DFT results

Crystal	Symmetry	Case	Method	Remark	Result	experimental value
AgGeSeF	P4/nmm	-	SevenNet-0 (machine-learned potential)	-	lowest optical phonon frequency at Γ (imaginary shown as negative) -93.72 cm⁻¹	-
CaZnRuSi₂	I4̄m2	-	HSE06 hybrid DFT	-	E_f -0.5 eV per atom	-
RbLiSO₄	F4̄3m	lattice parameters set to CsLiSO₄ values	r2SCAN meta-GGA	-	calculated E_gap 5.6 eV	-
K₂PdClBr₃	Amm2	-	r2SCAN meta-GGA	-	atomic volume 33 Å3/atom	-
delafossite AgInO2	R-3m	-3% uniaxial strain along [11-20]	PET-OMat-S+D3(BJ) (machine-learned potential)	-	lowest optical phonon frequency at Γ (imaginary shown as negative) 76.01 cm⁻¹	-
Ba₂ScO₃F	P4/nmm	lattice parameters set to Ba₂YO₃F values	vdW-DF3-opt2	-	calculated lowest direct bandgap 3.799 eV	-
LuAt₃	Cmcm	-	r2SCAN+D3(BJ)-ATM	doubtful: it includes the strain energy of another functional's geometry	E_f -1.5 eV per atom	-
Ta2Mn2Ir3Rh	Fmmm	-	HSE12	-	calculated E_gap 0.0 eV	-
ordered In₀.₅Al₀.₅P₀.₅As₀.₅	Cc	-	HSE06 hybrid DFT	-	atomic volume 24 Å3/atom	-
ordered Mg₀.₆Zn₀.₄O	R3̄m	-	GW (G0W0 from r2SCAN)	-	calculated lowest direct bandgap 5.298 eV	-
Co₂NiAl₂	R3m	-	DFT (PBEsol)	-	net magnetization 0.4 Bohr magnetons per atom	-
wolframite InNbO₄	-	under 4 GPa pressure	DFT (PBEsol)	-	atomic volume 12 Å3/atom	InNbO4 (P2/c) at ambient pressure: volume = 11.96 Å³/atom (diffraction)